In2PSb (space group P3m1) by PET-MAD-S 1.6 (machine-learned potential) => stiffness matrix element C44 19.86 GPa, Voigt-Reuss-Hill Poisson ratio ν_VRH 0.301, estimated Vickers hardness (empirical correlation) 3.580 GPa, longitudinal sound speed in the polycrystalline material 3.976 km s⁻¹, S-wave velocity of the polycrystalline material 2.121 km s⁻¹, Debye temperature (elastic) 226.7 K
ScMn2Zn4 (space group I4/mmm, no. 139) by MACE-MPA-0 (machine-learned potential) (remark: not the ground state) => stiffness matrix element C44 36.79 GPa, Voigt-Reuss-Hill Poisson ratio ν_VRH 0.242, longitudinal sound speed in the polycrystalline material 4.251 km s⁻¹, S-wave velocity of the polycrystalline material 2.480 km s⁻¹, Debye temperature (elastic) 331.0 K
Nb6WPd (space group I4/mmm, no. 139) by SevenNet-0 (machine-learned potential) => stiffness matrix element C44 10.23 GPa, Voigt-Reuss-Hill Poisson ratio ν_VRH 0.461, longitudinal sound speed in the polycrystalline material 4.711 km s⁻¹, S-wave velocity of the polycrystalline material 1.274 km s⁻¹, Debye temperature (elastic) 166.3 K
HfMgTi2Sb2 (space group I4mm, no. 107) by SevenNet-0 (machine-learned potential) => stiffness matrix element C44 0.71 GPa, Voigt-Reuss-Hill Poisson ratio ν_VRH 0.457, longitudinal sound speed in the polycrystalline material 3.367 km s⁻¹, S-wave velocity of the polycrystalline material 0.951 km s⁻¹, Debye temperature (elastic) 116.9 K
Zr4B2SbS (space group P-6m2, no. 187) by SevenNet-l3i5 (machine-learned potential) => stiffness matrix element C44 79.21 GPa, Voigt-Reuss-Hill Poisson ratio ν_VRH 0.297, longitudinal sound speed in the polycrystalline material 5.819 km s⁻¹, S-wave velocity of the polycrystalline material 3.125 km s⁻¹, Debye temperature (elastic) 397.7 K
Au8Li (space group I4/mmm, no. 139), using the Pt8Li cell parameters by MACE-MPA-0 (machine-learned potential) => stiffness matrix element C44 81.92 GPa, Voigt-Reuss-Hill Poisson ratio ν_VRH 0.412, longitudinal sound speed in the polycrystalline material 4.258 km s⁻¹, S-wave velocity of the polycrystalline material 1.646 km s⁻¹, Debye temperature (elastic) 224.6 K
MgPd4Zn3 (space group P4/mmm, no. 123) by MACE-MPA-0 (machine-learned potential) => stiffness matrix element C44 71.36 GPa, Voigt-Reuss-Hill Poisson ratio ν_VRH 0.360, longitudinal sound speed in the polycrystalline material 4.224 km s⁻¹, S-wave velocity of the polycrystalline material 1.978 km s⁻¹, Debye temperature (elastic) 269.8 K
Pd5GaP (space group P4/mmm) by MACE-MPA-0 (machine-learned potential) => stiffness matrix element C44 57.64 GPa, Voigt-Reuss-Hill Poisson ratio ν_VRH 0.332, longitudinal sound speed in the polycrystalline material 4.801 km s⁻¹, S-wave velocity of the polycrystalline material 2.405 km s⁻¹, Debye temperature (elastic) 324.6 K
Ca2AgPt3 (space group R-3m, no. 166) by MACE-MPA-0 (machine-learned potential) => stiffness matrix element C44 33.79 GPa, Voigt-Reuss-Hill Poisson ratio ν_VRH 0.310, longitudinal sound speed in the polycrystalline material 3.787 km s⁻¹, S-wave velocity of the polycrystalline material 1.988 km s⁻¹, Debye temperature (elastic) 245.1 K
Ba6CdBiSb (space group P-6) by SevenNet-0 (machine-learned potential) => stiffness matrix element C44 10.65 GPa, Voigt-Reuss-Hill Poisson ratio ν_VRH 0.334, longitudinal sound speed in the polycrystalline material 2.392 km s⁻¹, S-wave velocity of the polycrystalline material 1.194 km s⁻¹, Debye temperature (elastic) 112.3 K
RuCo6Ag3 (space group P3m1, no. 156) by MACE-MPA-0 (machine-learned potential) => stiffness matrix element C44 39.43 GPa, Voigt-Reuss-Hill Poisson ratio ν_VRH 0.323, longitudinal sound speed in the polycrystalline material 4.937 km s⁻¹, S-wave velocity of the polycrystalline material 2.525 km s⁻¹, Debye temperature (elastic) 353.4 K
LaInS2 (space group R-3m, no. 166) by PET-MAD-S 1.6 (machine-learned potential) => stiffness matrix element C44 16.94 GPa, Voigt-Reuss-Hill Poisson ratio ν_VRH 0.322, longitudinal sound speed in the polycrystalline material 3.962 km s⁻¹, S-wave velocity of the polycrystalline material 2.031 km s⁻¹, Debye temperature (elastic) 220.2 K
cubic Laves phase LaFe2 by DFT-r2SCAN => stiffness matrix element C44 37.26 GPa, maximum spin magnetic moment on a single atom 2.643 μB, Voigt-Reuss-Hill Poisson ratio ν_VRH 0.361, longitudinal sound speed in the polycrystalline material 3.800 km s⁻¹, S-wave velocity of the polycrystalline material 1.772 km s⁻¹, Debye temperature (elastic) 226.9 K
Hg2SnGeP4 (space group I-4, no. 82) by DFT-PBEsol => stiffness matrix element C44 44.99 GPa, Voigt-Reuss-Hill Poisson ratio ν_VRH 0.292, longitudinal sound speed in the polycrystalline material 4.283 km s⁻¹, S-wave velocity of the polycrystalline material 2.322 km s⁻¹, Debye temperature (elastic) 269.0 K
UFe2Si2 (space group I4/mmm, no. 139) by PET-OMat-S (machine-learned potential) => stiffness matrix element C44 99.01 GPa, Voigt-Reuss-Hill Poisson ratio ν_VRH 0.288
V2Mn3CoPb2 (space group R3m) by DFT-r2SCAN => stiffness matrix element C44 78.35 GPa, Voigt-Reuss-Hill Poisson ratio ν_VRH 0.318, longitudinal sound speed in the polycrystalline material 5.264 km s⁻¹, S-wave velocity of the polycrystalline material 2.720 km s⁻¹, Debye temperature (elastic) 377.9 K
Ta4AuC2P (space group P-6m2, no. 187) by PET-MAD-S 1.6 (machine-learned potential) => stiffness matrix element C44 117.7 GPa, Voigt-Reuss-Hill Poisson ratio ν_VRH 0.292, longitudinal sound speed in the polycrystalline material 4.870 km s⁻¹, S-wave velocity of the polycrystalline material 2.640 km s⁻¹, Debye temperature (elastic) 362.6 K
LiZrCoSi (space group F-43m, no. 216) by DFT-HSE06 => stiffness matrix element C44 105.2 GPa, Voigt-Reuss-Hill Poisson ratio ν_VRH 0.242, longitudinal sound speed in the polycrystalline material 6.956 km s⁻¹, S-wave velocity of the polycrystalline material 4.060 km s⁻¹, Debye temperature (elastic) 571.7 K
Ti2Fe2Rh2ZnAl (space group P-4m2) by PET-OMat-S (machine-learned potential) => stiffness matrix element C44 92.87 GPa, Voigt-Reuss-Hill Poisson ratio ν_VRH 0.289, longitudinal sound speed in the polycrystalline material 6.120 km s⁻¹, S-wave velocity of the polycrystalline material 3.332 km s⁻¹, Debye temperature (elastic) 466.8 K
kagome iron monogermanide by PET-OMat-S (machine-learned potential) => stiffness matrix element C44 69.95 GPa, Voigt-Reuss-Hill Poisson ratio ν_VRH 0.260, longitudinal sound speed in the polycrystalline material 5.705 km s⁻¹, S-wave velocity of the polycrystalline material 3.250 km s⁻¹, Debye temperature (elastic) 442.0 K [experiment: FeGe (cubic B20, P213): Debye temperature = 390 K (single crystal, calorimetric, low-temperature specific heat)]
KBaBi (space group P-62m, no. 189) by PET-OMat-S (machine-learned potential) => stiffness matrix element C44 12.30 GPa, Voigt-Reuss-Hill Poisson ratio ν_VRH 0.256, longitudinal sound speed in the polycrystalline material 2.618 km s⁻¹, S-wave velocity of the polycrystalline material 1.499 km s⁻¹, Debye temperature (elastic) 140.4 K
Ru3Co2Ga5 (space group R-3m) by MACE-MPA-0 (machine-learned potential) => stiffness matrix element C44 71.94 GPa, Voigt-Reuss-Hill Poisson ratio ν_VRH 0.316, longitudinal sound speed in the polycrystalline material 5.466 km s⁻¹, S-wave velocity of the polycrystalline material 2.837 km s⁻¹, Debye temperature (elastic) 399.1 K
CrVZrN3 (space group P3m1, no. 156) by DFT-PBEsol => stiffness matrix element C44 181.7 GPa, Voigt-Reuss-Hill Poisson ratio ν_VRH 0.259, longitudinal sound speed in the polycrystalline material 8.433 km s⁻¹, S-wave velocity of the polycrystalline material 4.809 km s⁻¹, Debye temperature (elastic) 750.5 K
Nb3Ta5 (space group P4/mmm, no. 123) by MACE-MPA-0 (machine-learned potential) => stiffness matrix element C44 18.54 GPa, Voigt-Reuss-Hill Poisson ratio ν_VRH 0.433, longitudinal sound speed in the polycrystalline material 4.003 km s⁻¹, S-wave velocity of the polycrystalline material 1.374 km s⁻¹, Debye temperature (elastic) 176.6 K